Experimentally, ZrO2 (tetragonal, P42/nmc) at ambient pressure has a highest zone-centre phonon of 648 cm⁻¹ (powder, Raman spectroscopy). Within DFT-PBE, t-zirconium oxide (at 2.5 GPa) (remark: without LO-TO splitting) is found to have a highest zone-center phonon of 635 cm⁻¹.
MnRuO3 [R3c] (-2% biaxial strain in the (0001) plane) was studied in DFT-PBE, where its strain normal to the (0001) plane equals 2.444 %.
Fe$_2$CoNi$_3$B$_6$ [#38] was studied in SevenNet-l3i5 (machine-learned potential), where its shear modulus (Hill average) equals 81.31 GPa, its Young's modulus (Hill average) equals 220.4 GPa, its Poisson's ratio (Hill average) equals 0.355, its longitudinal speed of sound in a polycrystal equals 7.171 km/s, its transverse speed of sound in a polycrystal equals 3.398 km/s and its elastic Debye temperature equals 567.1 K.
KNbO3 [Amm2] (+1% uniaxial strain along [100]) was studied in DFT (LDA), where its energy relative to the unstrained cell equals 1.448 meV/atom and its uniaxial stress, positive in tension equals 3.717 GPa.
Within SevenNet-0 (machine-learned potential), Pb$_2$HfTiO$_6$ [#44] is found to have a volume of 13.7 Å³ per atom.
Measurements on NbC (Fm-3m) find a formation enthalpy of -141 kJ/mol. Within DFT-r2SCAN, rock salt niobium(IV) carbide (remark: doubtful: it includes the strain energy of another functional's geometry) is found to have a formation energy of -0.70 eV per atom.
Within PET-MAD-S 1.6 (machine-learned potential), AuCu3-type ThSn3 [Pm-3m] is found to have a longitudinal speed of sound in a polycrystal of 3.359 km/s, a transverse speed of sound in a polycrystal of 1.499 km/s and an elastic Debye temperature of 169.7 K.
W2MoO9 [Cmmm] (+1% uniaxial strain along [010]) was studied in DFT-PBEsol, where its energy relative to the unstrained cell equals 1.486 meV/atom and its uniaxial stress, positive in tension equals 3.493 GPa.
MnPdNiGe [#216] was studied in revPBE, where its magnetic moment equals 1.01 μB per atom.
Within DFT-PBE, 2H-tungsten(IV) selenide is found to have an electron effective mass of 0.48 electron masses.
scandium orthotantalate [#115] was studied in DFT-HSE06, where its computed band gap equals 4.06 eV.
YAlGe [#109] was studied in DFT-PBEsol (remark: doubtful: it includes the strain energy of another functional's geometry), where its formation energy equals -0.66 eV per atom.